Crystal & Symmetry & Case & Functional & Remark & Result & observed \\
\hline
Mn$_3$Ge$_2$ & R$\bar{3}$m, rhombohedral & - & DFT-r2SCAN & - & V/N 15 Å³ per atom & - \\
LiBF$_4$ & P3$_1$21, trigonal & - & DFT-HSE06 & - & calculated electronic band gap 10.8 eV & - \\
MnGa2S4 & I-4 & - & DFT-HSE06 & - & calculated minimum vertical gap between the valence and conduction bands 3.52 eV & band gap 3.47 eV (single crystal, in the basal plane, spectroscopic ellipsometry) \\
Ni$_2$GaGe & P2$_1$, monoclinic & - & r2SCAN+rVV10 & - & formation enthalpy -0.3 eV/atom & - \\
chalcopyrite CuAlSe$_2$ & - & - & derived from G0W0 from HSE06 & - & G₀W₀ quasiparticle gap opening relative to HSE06 0.07 eV & - \\
In$_5$Te & Cm, monoclinic & - & r2SCAN+rVV10 & - & formation enthalpy -0.1 eV/atom & - \\
NbCoB3 & Cmcm & - & DFT-PBEsol & - & V/N 9 Å³ per atom & - \\
ScI$_2$Cl & C2/m, monoclinic & - & r2SCAN+rVV10 & - & calculated electronic band gap 2.3 eV & - \\
Sr$_3$(AsO$_4$)$_2$ & R$\bar{3}$m, rhombohedral & - & AFQMC on cohesion (against r2SCAN) & - & AFQMC correction to the cohesive energy 0.01 eV/atom & - \\
ScNi3Si2 & C2/m & - & DFT-r2SCAN & - & shear modulus μ 79 GPa; Young's modulus 204 GPa & - \\
ScInO$_3$ & R$\bar{3}$, rhombohedral & - & DFT-r2SCAN & - & formation enthalpy -2.8 eV/atom & - \\
Mn2VGa & Fm-3m & (331) surface & DFT-r2SCAN & - & E$_{surf}$ 1.9 J/m2 & - \\
BaSrCaMoO$_6$ & F$\bar{4}$3m, cubic & - & DFT-r2SCAN & - & V/N 14 Å³ per atom & - \\
CoMnN2 & R-3m & - & DFT-r2SCAN & the magnetic order is undecided & largest site-resolved magnetic moment 3.09 Bohr magnetons; saturation magnetic polarisation J$_s$ 0.00 T; magnitude of the spin polarization at the Fermi level 0.00 % & - \\
Mn$_3$Al$_2$B$_2$ & Cmmm, orthorhombic & - & PBEsol+DMFT at 600 K with a fixed double counting, paramagnetic & - & calculated paramagnetic-phase band gap from dynamical mean-field theory 0.0 eV; largest DMFT instantaneous on-site magnetic moment (z component) 2.70 Bohr magnetons; largest screened local moment along one axis from paramagnetic DMFT 2.16 Bohr magnetons & - \\
scheelite-type BaMoO$_4$ & I4$_1$/a, tetragonal & - & QSGW with the vertex & - & bandgap E$_g$ (QSGW + vertex) 7.30 eV; E$_g$^dir (QSGW + vertex) 7.30 eV & band gap 4.43 eV (Urbach fit of absorption edge), optical gap 4.47 eV (scheelite, powder, ball-milled 30 min at 850 rpm, crystallite size 27 nm, UV-Vis absorption) \\
BaGa2SiSe6 & P1 & - & DFT-HSE06 & - & calculated electronic band gap 3.2 eV & BaGa2SiSe6 (alloy, R3): band gap 2.88 eV \\
Ag$_2$HgSiSe$_2$S$_2$ & C2, monoclinic & - & DFT-HSE06 & - & calculated electronic band gap 1.3 eV & - \\
V$_4$Mo$_2$O$_{13}$ & P1, triclinic & - & r2SCAN+U & - & calculated minimum vertical gap between the valence and conduction bands 0.43 eV & - \\
Fe$_8$Ga & I4/mmm, tetragonal & - & DFT-r2SCAN & - & magnetic moment per atom 2.3 μB/atom & - \\
C13H9N5Cl2 & P-1 & - & r2SCAN+D4 & - & formation enthalpy 0.1 eV/atom & - \\
NbCuSi & P4/nmm, tetragonal & (112) surface plane & DFT-r2SCAN & - & E$_{surf}$ 2.3 J/m2 & - \\
CaMn$_4$Al$_8$ & I4/mmm, tetragonal & - & DFT-r2SCAN & - & B$_0$ 82 GPa & - \\
Co3Al3Si4 & Im-3m & - & DFT-r2SCAN & - & formation enthalpy -0.4 eV/atom & - \\